monoclinic Ag$_{4}$Cu$_{5}$ in C2/m, No. 12 was studied in PBEsol, where its V/N equals 13.8 Å³ per atom.

Within r²SCAN, tetragonal Rb$_{2}$VCl$_{4}$Br$_{2}$ in I4/mmm, No. 139 is found to have a V/N of 28.9 Å³ per atom.

rhombohedral AgCl in R3m, No. 160 was studied in PET-OMAD-S (machine-learned potential), where its V/N equals 25.5 Å³ per atom. As measured, AgCl (Fm-3m) has a volume of 21.33 Å³/atom (diffraction).

Within PET-OMat-S+D3(BJ) (machine-learned potential), monoclinic Na$_{6}$CrFeSi$_{2}$C$_{2}$O$_{14}$ in Pm, No. 6 (remark: not the ground state) is found to have a V/N of 11.7 Å³ per atom.

Within MACE-MPA-0 (machine-learned potential), monoclinic SrAu$_{2}$Sn$_{2}$ in P2$_{1}$/m, No. 11 is found to have a V/N of 26.1 Å³ per atom.

Zr3O in R-3c was studied in PBEsol, where its V/N equals 17.4 Å³ per atom. In experiments on Zr3O (R-3c), the volume is 17.83 Å³/atom (diffraction).

Within HSE06, Pb4SnSSe4 in C2/m is found to have a V/N of 28.4 Å³ per atom.

Within MACE-MPA-0 (machine-learned potential), Mg2RhSi in P63/mmc is found to have a V/N of 16.9 Å³ per atom.